Fe2IrB3 (space group R32); HISS; cell volume per atom: 8.6 Å³ per atom
SnHfBr6 (space group C2/m); vdW-DF; cell volume per atom: 36.4 Å³ per atom
CsAcS2 (space group P6_3/mmc); HSE06 hybrid DFT; cell volume per atom: 35.0 Å³ per atom
ScSbSe3 (space group P2_1/m); HSE06+D3; cell volume per atom: 26.6 Å³ per atom
Ti2PtNiCu2Al2 (space group P-4m2); HSE06 hybrid DFT; cell volume per atom: 13.6 Å³ per atom
Ta4HfW5 (space group P4/mmm); HSE06 hybrid DFT; cell volume per atom: 17.1 Å³ per atom
Sr3Ru2O7 (space group I4/mmm); MACE-MPA-0 (machine-learned potential); cell volume per atom: 13.5 Å³ per atom [measured: volume = 12.96 Å³/atom (diffraction)]
Hf5WZn2 (space group I4/mmm); HSE06 hybrid DFT; cell volume per atom: 19.5 Å³ per atom
Y4HfAu5 (space group P4/mmm); DFT (PBEsol); cell volume per atom: 21.6 Å³ per atom
Li2CdSi (space group Fm-3m); DFT-LDA; cell volume per atom: 14.7 Å³ per atom
Rb2CuPo2 (space group Ibam); r2SCAN meta-GGA; cell volume per atom: 40.4 Å³ per atom
HfMn2Ga5 (space group I4/mmm), spin-paired calculation; r2SCAN meta-GGA; cell volume per atom: 14.5 Å³ per atom
indium monosulfide (space group P6_3/mmc), P = 4 GPa; HSE06+D3; cell volume per atom: 24.2 Å³ per atom [measured: InS (Pnnm) at ambient pressure: volume = 23.29 Å³/atom (diffraction)]
Au3Al (space group I4/mmm); r2SCAN-L; cell volume per atom: 17.1 Å³ per atom
Sb5AlN3As3 (space group P3m1); r2SCAN meta-GGA; cell volume per atom: 21.5 Å³ per atom
Ta2MoOs (space group Fm-3m), +3% biaxial strain in the (111) plane; PET-OMat-S (machine-learned potential); cell volume per atom: 17.0 Å³ per atom
Pt2S3Te (space group P-1), P = 0.5 GPa; DFT (PBEsol); cell volume per atom: 19.5 Å³ per atom
CaCd2P2 (space group P-3m1), -2% biaxial strain in the (0001) plane; DFT-LDA; cell volume per atom: 20.4 Å³ per atom [measured: unstrained CaCd2P2 (P-3m1): volume = 22.28 Å³/atom (diffraction)]
Ba3Sc4O9 (space group R-3); r2SCAN meta-GGA; cell volume per atom: 14.5 Å³ per atom
Zr4NiGa (space group P4/mcc); DFT (PBEsol); cell volume per atom: 18.8 Å³ per atom
P2Br3I3 (space group P-6), P = 3 GPa; SCAN+rVV10; cell volume per atom: 29.1 Å³ per atom
Ga4Al3P3Sb4 (space group R3m), -1.6% biaxial strain in the (0001) plane; DFT (PBEsol); cell volume per atom: 24.5 Å³ per atom
Mn2FeCo (space group Imm2); DFT-LDA; cell volume per atom: 10.3 Å³ per atom
Au3Mg (space group I4/mmm); r2SCAN meta-GGA; cell volume per atom: 17.3 Å³ per atom [measured: Au3Mg (Cmcm): volume = 16.92 Å³/atom (diffraction)]
NaCdF3 (space group R3c), -1% [11-20] uniaxial strain; HSE06 hybrid DFT; cell volume per atom: 14.6 Å³ per atom
AuTaF6 (space group P4_2/mcm); HSE06 hybrid DFT; cell volume per atom: 16.0 Å³ per atom
Rb2CoF6 (space group Fm-3m), -1.2% [001] uniaxial strain; MACE-MPA-0 (machine-learned potential); cell volume per atom: 18.3 Å³ per atom [measured: unstrained Rb2CoF6 (Fm-3m): volume = 16.82 Å³/atom (diffraction)]
Hf2Zr2RuRh3 (space group Cm); r2SCAN meta-GGA; cell volume per atom: 17.7 Å³ per atom
MgZn6Se5Te2 (space group R3m), +1.6% biaxial strain in the (0001) plane; PET-OMAD-S (machine-learned potential); cell volume per atom: 25.0 Å³ per atom
Bi2CN2O2 (space group P-3m1); r2SCAN meta-GGA; cell volume per atom: 15.6 Å³ per atom
Mg3SnSeTe3 (space group R3m); DFT-LDA; cell volume per atom: 25.6 Å³ per atom
UMn2Ge2 (space group I4/mmm); HSE06 hybrid DFT (remark: doubtful); cell volume per atom: 19.5 Å³ per atom [measured: volume = 17.12 Å³/atom (diffraction)]